When MoPt (Pmma) is measured, a = 4.475, b = 2.729, c = 4.914 Å (on the paper's own axes). We ran DFT (PBEsol) on MoPt [Pmma] and found that its a is 4.455 Å, its lattice parameter b is 2.718 Å and its cell parameter along the c axis is 4.913 Å.
When a 2D form of WS2 (tungsten(IV) sulfide) [P63/mmc, no. 194] (2 layers) is calculated with r²SCAN+rVV10, the cleavage energy Ecl is 0.4 J/m^2.
We ran WC on a 2D form of MoTaTe3Se (remark: doubtful: it includes the strain energy of another functional's geometry) and found that its ΔE_mix vs. isostructural 2D TaMoTe4 and 2D TaMoSe4 is 17.98 meV/atom.
When a sheet of WMoO6 [Pmc21] (2 layers) is calculated with DFT (PBE), the harmonic average of the effective mass of holes over crystal directions is 1.185 m₀.
Experiment gives PbS (Fm-3m) an ionisation energy of 5 eV (photoemission threshold). We ran HSE06@PBE on a (001)-oriented surface of galena (lead sulphide) (8.8 Å film) and found that its IP is 4.7 eV.
In the lab, LiNbO3 (R3c) shows a static permittivity of 28 (single crystal, along polar axis). We ran DFT (PBEsol) on ferroelectric lithium metaniobate [R3c, no. 161] and found that its total (electronic + ionic) dielectric constant is 39.
We ran DFT (PBEsol) on a (11-20) film of MgZnSe2 (about 8 Å thick, with Te for the outermost Se) and found that its theoretical smallest valence-to-conduction band gap at the same k-point is 2.337 eV.
In the lab, TaN (P-62m) shows a = 5.191, c = 2.906 Å (ε, hexagonal) and a density of 14.3 g/cm³ (ε, hexagonal). We ran DFT (PBE) on TaN [P-62m] and found that its a is 5.226 Å, its cell parameter along the c axis is 2.922 Å, its theoretical density is 14.05 g/cc, its avg. NN distance rNN is 2.093 Å and its shortest interatomic distance is 2.052 Å.